Ce6IrO12 in R-3 was studied in SevenNet-l3i5 (machine-learned potential) (remark: without LO-TO splitting), where its maximum zone-center phonon frequency (no LO-TO splitting) equals 465 1/cm.
BaAg2ZnSn in Imm2 was studied in PET-MAD-S 1.6 (machine-learned potential) (remark: without LO-TO splitting), where its maximum zone-center phonon frequency (no LO-TO splitting) equals 148 1/cm.
Within PET-OMat-S (machine-learned potential), SrLi2Ag in Cmcm (remark: without LO-TO splitting) is found to have a maximum zone-center phonon frequency (no LO-TO splitting) of 309 1/cm.
Within PBEsol, CuGaBr4 in I-4, tetragonal (remark: without LO-TO splitting) is found to have a maximum zone-center phonon frequency (no LO-TO splitting) of 267 1/cm.
CuBiO2 in P2_1/m, monoclinic (biaxially strained by -2.25% in the (001) plane, cell otherwise fixed) was studied in PBEsol (remark: without LO-TO splitting), where its maximum zone-center phonon frequency (no LO-TO splitting) equals 661 1/cm.
semseyite (Pb9Sb8S21) was studied in PBEsol (remark: without LO-TO splitting), where its maximum zone-center phonon frequency (no LO-TO splitting) equals 330 1/cm.
Cr3Te4 in R-3 was studied in SevenNet-0 (machine-learned potential) (remark: without LO-TO splitting), where its maximum zone-center phonon frequency (no LO-TO splitting) equals 242 1/cm.
O3-type sodium cobalt oxide (uniaxial strain ε = -0.5% along [1-100]) was studied in PBEsol (remark: without LO-TO splitting), where its maximum zone-center phonon frequency (no LO-TO splitting) equals 578 1/cm. Measurements on unstrained NaCoO2 (R-3m) find a highest zone-centre phonon of 586 cm⁻¹ (powder, Raman scattering).
Rb2NaMnH6 in P-3m1, trigonal was studied in SevenNet-0 (machine-learned potential) (remark: without LO-TO splitting), where its maximum zone-center phonon frequency (no LO-TO splitting) equals 2194 1/cm.
Y3Cu4Al2 in C2/m, monoclinic was studied in LDA (remark: without LO-TO splitting), where its maximum zone-center phonon frequency (no LO-TO splitting) equals 321 1/cm.
Within MACE-MPA-0 (machine-learned potential), TiNb6Pb in Amm2, orthorhombic (remark: without LO-TO splitting) is found to have a maximum zone-center phonon frequency (no LO-TO splitting) of 229 1/cm.
Mg2SnS4 in Cmc2_1, orthorhombic was studied in MACE-MPA-0 (machine-learned potential) (remark: without LO-TO splitting), where its maximum zone-center phonon frequency (no LO-TO splitting) equals 336 1/cm. In the lab, Mg2SnS4 (Pnma) shows a highest zone-centre phonon of 400 cm⁻¹ (Raman).
Within BEEF-vdW, TaW2Al in Fm-3m (remark: without LO-TO splitting) is found to have a maximum zone-center phonon frequency (no LO-TO splitting) of 303 1/cm.
Zn7Se5Te2 in R3m was studied in Stillinger-Weber (force field) (remark: without LO-TO splitting), where its maximum zone-center phonon frequency (no LO-TO splitting) equals 326 1/cm.
Fe3CoPtNi7 in Pmmm was studied in PBEsol (remark: without LO-TO splitting), where its maximum zone-center phonon frequency (no LO-TO splitting) equals 282 1/cm.
Within PET-OMat-S (machine-learned potential), WMo2SiN2 in P4mm, tetragonal (remark: without LO-TO splitting) is found to have a maximum zone-center phonon frequency (no LO-TO splitting) of 530 1/cm.
Within MACE-MPA-0 (machine-learned potential), Y2Fe3RuGe4 in C222, orthorhombic (remark: without LO-TO splitting) is found to have a maximum zone-center phonon frequency (no LO-TO splitting) of 229 1/cm.
ZrAuAl in Pnma, orthorhombic was studied in PET-MAD-S 1.6 (machine-learned potential) (remark: without LO-TO splitting), where its maximum zone-center phonon frequency (no LO-TO splitting) equals 352 1/cm.
SbAs3S4Te2 in Cm was studied in PET-MAD-S 1.6 (machine-learned potential) (remark: without LO-TO splitting), where its maximum zone-center phonon frequency (no LO-TO splitting) equals 366 1/cm.
NaZnPbSb in F-43m was studied in vdW-DF3-opt2 (remark: without LO-TO splitting), where its maximum zone-center phonon frequency (no LO-TO splitting) equals 138 1/cm.
Within PET-OMat-S (machine-learned potential), CrFe5Si2 in I4/mmm, tetragonal (remark: without LO-TO splitting) is found to have a maximum zone-center phonon frequency (no LO-TO splitting) of 409 1/cm.
C10H12O8 in P-1, triclinic was studied in r²SCAN+D3(BJ) (remark: without LO-TO splitting), where its maximum zone-center phonon frequency (no LO-TO splitting) equals 3212 1/cm.
HfPd2In in P4/mmm, tetragonal (uniaxial strain ε = -1.5% along [100]) was studied in PBEsol (remark: without LO-TO splitting), where its maximum zone-center phonon frequency (no LO-TO splitting) equals 164 1/cm.
Sc6TeO4 in C2/m, monoclinic was studied in PBEsol (remark: without LO-TO splitting), where its maximum zone-center phonon frequency (no LO-TO splitting) equals 394 1/cm.